Simulation summary

With PET-OMAD-S (machine-learned potential), we obtain for Pb2CGe (P-4m2) (remark: without LO-TO splitting) a top zone-centre optical mode of 419 cm^-1.

Calculations on C (carbon) (Fd-3m) (biaxially strained by +1.5% in the (001) plane) with AIREBO (force field) (remark: without LO-TO splitting) yield a top zone-centre optical mode of 1604 cm^-1. In the lab, unstrained C (diamond, Fd-3m) shows a highest zone-centre phonon of 1332 cm⁻¹ (single crystal, T2g, Raman).

Calculations on rock-salt SiC (Fm-3m) (+3.6% uniaxial strain along [111], other dimensions held) with DFT-PBEsol (remark: without LO-TO splitting) yield a top zone-centre optical mode of 395 cm^-1. In the lab, unstrained SiC (3C (zinc blende), F-43m) shows a highest zone-centre phonon of 797.5 cm⁻¹ (292 K, FTIR reflectance).

With DFT-PBEsol, we obtain for ZrN (zirconium nitride) (P6_3/mmc) (remark: without LO-TO splitting) a top zone-centre optical mode of 640 cm^-1.

With PET-OMat-S (machine-learned potential), we obtain for AsGa2AlN4 (P-42m) (remark: without LO-TO splitting) a top zone-centre optical mode of 616 cm^-1.

Calculations on HfAuAl (F-43m) with DFT-PBEsol (remark: without LO-TO splitting) yield a top zone-centre optical mode of 261 cm^-1.

Calculations on AgAl3 (P4/mmm) (biaxially strained by -3% in the (001) plane) with DFT-PBE (remark: without LO-TO splitting) yield a top zone-centre optical mode of 308 cm^-1.

Calculations on TaVN2 (Pmm2) (uniaxial strain ε = -3% along [100]) with DFT-PBE (remark: without LO-TO splitting) yield a top zone-centre optical mode of 633 cm^-1.

With DFT (LDA), we obtain for FeMn2Ni (P4/mmm) (remark: without LO-TO splitting) a top zone-centre optical mode of 279 cm^-1.

With PET-OMAD-S (machine-learned potential), we obtain for CdZnS2 (P3m1) (remark: without LO-TO splitting) a top zone-centre optical mode of 322 cm^-1.

With DFT-PBEsol, we obtain for Fe6CoPt (P4/mmm) (remark: without LO-TO splitting) a top zone-centre optical mode of 297 cm^-1.

With DFT (r2SCAN), we obtain for anatase titanium dioxide (I4_1/amd) (biaxially strained by +2% in the (001) plane) (remark: without LO-TO splitting) a top zone-centre optical mode of 585 cm^-1. Experimentally, unstrained TiO2 (anatase, I41/amd) has a highest zone-centre phonon of 639 cm⁻¹ (powder, Raman).

Calculations on Li2TlAl (Fm-3m) with DFT-PBE (remark: without LO-TO splitting) yield a top zone-centre optical mode of 311 cm^-1.

Calculations on SrMgSe2 (R-3m) (+1.5% biaxial strain parallel to (0001), zero out-of-plane strain) with PET-OMat-S+D3(BJ) (machine-learned potential) (remark: without LO-TO splitting) yield a top zone-centre optical mode of 250 cm^-1.

With DFT-PBE, we obtain for ScGaN2 (R-3m) (lattice parameters set to ScInN2 values) (remark: without LO-TO splitting) a top zone-centre optical mode of 544 cm^-1.

With DFT-PBEsol, we obtain for Cs2PdBr6 (cesium hexabromopalladate(IV)) (Fm-3m) (lattice parameters set to Cs2PdI6 values) (remark: without LO-TO splitting) a top zone-centre optical mode of 254 cm^-1. As measured, unstrained Cs2PdBr6 (Fm-3m) has a highest zone-centre phonon of 255 cm⁻¹ (powder, far-infrared ATR peak).